First-principles data

formula  symmetry  case  functional  remark  result  measured
Hf₂Mo₃Cr intermetallic  R3̄m, No. 166  -  HSE06  -  computed VBM–CBM gap 0.00 eV  -
zinc mercury oxide ZnHgO₂  R3̄m, No. 166  -  r2SCAN  without LO-TO splitting  highest-frequency Γ mode without LO–TO splitting 659 1/cm  -
Ti6PdCd  Pm-3  -  r2SCAN  -  enthalpy of formation -0.16 eV atom⁻¹  -
barium tantalum oxide BaTa₂O₆  P3̄1m, No. 162  +1.6% biaxial strain in the (0001) plane  PBEsol  -  E_strain 6.595 meV per atom; ⟨σ_∥⟩ (tension positive) 4.419 GPa  -
LuInGa2N4  P3m1  -  PET-OMat-S (machine-learned potential)  -  bulk modulus K 131 GPa  -
B₅P₂AsBi₂  C2, No. 5  -  PBE0  -  V/N 14.9 Å³/atom  -
delafossite GaCuO₂  R3̄m, No. 166  +1% biaxial strain in the (10-10) plane  evGW0@PBEsol  -  computed direct gap E_g,dir 3.404 eV  unstrained GaCuO2 (Pna21): band gap 1.47 eV (powder, diffuse reflectance absorption edge)
wurtzite ZnTe  -  +1.5% biaxial strain in the (10-10) plane, other dimensions held  HSEsol  -  computed VBM–CBM gap 1.92 eV  ZnTe (P63mc): band gap 2.3 eV (nanostructure, micro-photoluminescence of single nanowires at room temperature)
TiW₆ intermetallic  R3̄m, No. 166  -  HSE06  -  lowest zone-center optical phonon frequency (negative if imaginary) 139.8 1/cm  -
Ti₂NiAu intermetallic  P4mm, No. 99  -  LDA  -  lowest zone-center optical phonon frequency (negative if imaginary) 132.6 1/cm  -
Ga₅N₂AsSb₂  R3m, No. 160  -  PBEsol  -  V/N 20.0 Å³/atom  -
Mg₇Zn intermetallic  Fm3̄m, No. 225  -  r2SCAN+D3(BJ)+SOC  doubtful: the k-mesh, or the interpolation on it, may be too coarse  near-Fermi-level density of states (DOS, window half-width ≈ 0.2 eV) 0.426 states/eV per atom  -